Computed values

MACE-MPA-0+D3(BJ) (machine-learned potential) run on AlYO3 (R32) finished: volume per atom = 12 Å³ per atom [experiment: AlYO3 (P63/mmc): volume 12.34 Å³/atom (diffraction)]
DFT-PBE run on TaWS4 (P-6m2), +1% biaxial strain in the (0001) plane finished: mean density of states in a window of roughly ±0.2 eV centred on EF = 0.392 states/eV per atom
DFT-r2SCAN run on Hg4Ni (Im-3m), at a pressure of 3 GPa finished: lowest optical phonon frequency at Γ (imaginary shown as negative) = 32.97 cm^-1
DFT-PBEsol run on hexagonal Na3P (P63/mmc) finished: volume per atom = 23 Å³ per atom [experiment: volume 23.32 Å³/atom (165 K, diffraction)]
DFT (LDA) run on Ge2BiGaTe5 (P3m1), (0001) in-plane biaxial strain of -1.5% finished: volume per atom = 27 Å³ per atom
PET-MAD-S 1.6 (machine-learned potential) run on HfZr2TiN4 (F222) finished: ΔE vs. I4/mmm order = -3.033 meV atom⁻¹
PET-OMAD-S (machine-learned potential) run on Sc3GaN4 (P-43m) finished: formation enthalpy = -1.4 eV atom⁻¹
DFT (LDA) run on InNbCGe (R3m) finished: mean density of states in a window of roughly ±0.2 eV centred on EF = 0.452 states/eV per atom, ⟨vF⟩ = 5.653 10⁵ m/s